compound, space group, case, experiment, method, atomic volume [Å3/atom]
Pb3Ge3STe5, "Pmmm, no. 47", -, -, SevenNet-0 (machine-learned potential), 30.6
CSi3, "R3m, no. 160", -, -, LDA, 14.1
MoZrN2, "P3m1, no. 156", -, -, PET-OMAD-S (machine-learned potential), 10.9
SnPdCuAg, "F-43m, no. 216", -, -, GGA-PBEsol, 15.9
In4AlN5, C2/m, -1% biaxial strain in the (001) plane, -, GGA-PBEsol, 11.6
Al3NAs2, "Imm2, no. 44", -, -, PBE+D3, 18.0
Li3SI, "R3, no. 146", -, -, PET-MAD-S 1.6 (machine-learned potential), 21.2
CuAu-ordered Ga2PAs, -, uniaxial strain ∥ [001]: +1%, -, GGA-PBE, 22.7
GaCuMg4O6, "P2/m, no. 10", P = 2 GPa, -, GGA-PBEsol, 9.5
ZnMg3O4, "R-3m, no. 166", -, -, SevenNet-0+D3(BJ) (machine-learned potential), 9.5
Fe2RhCoAl4, P4/mmm, -, -, SevenNet-l3i5 (machine-learned potential), 12.3
CdAu, "P-6m2, no. 187", -, CdAu (Pm-3m): volume = 18.30 Å³/atom (diffraction), revPBE, 20.0
B2 RuAl, Pm-3m, at 4 GPa, RuAl (Pm-3m) at ambient pressure: volume = 13.39 Å³/atom (diffraction), SCAN, 12.8
SnPbSe2, "R-3m, no. 166", -, -, LDA, 26.4
CdPbSeTe, "R3m, no. 160", P = 6 GPa, -, GGA-PBEsol, 25.1
W2ZnMgO8, "P2, no. 3", -2% equibiaxial strain in (001), -, GGA-PBE, 11.1
Ti2NbHfO8, "Cm, no. 8", -1.6% equibiaxial strain in (100), -, GGA-PBEsol, 12.7
Cu2CsI3, "Cmcm, no. 63", -, volume = 34.94 Å³/atom (diffraction), GGA-PBE, 37.5
La2O3 (lanthanum oxide), "Pbcn, no. 60", -, La2O3 (Ia-3): volume = 18.62 Å³/atom (diffraction), GGA-PBE, 17.5
TiZrS4, "P-4m2, no. 115", -, -, PET-OMat-S (machine-learned potential), 19.7
Ti6CN5, "P2/m, no. 10", uniaxial strain ∥ [010]: -1.5%, -, r²SCAN, 9.6
rock-salt vanadium nitride, -, -, "volume = 8.82 Å³/atom (293 K, diffraction)", SCAN, 8.6
Ir8Nb3Ti, "P-4m2, no. 115", -, -, MACE-MPA-0 (machine-learned potential), 16.2
NaHgP, P4/nmm, -, -, MACE-MPA-0 (machine-learned potential), 23.7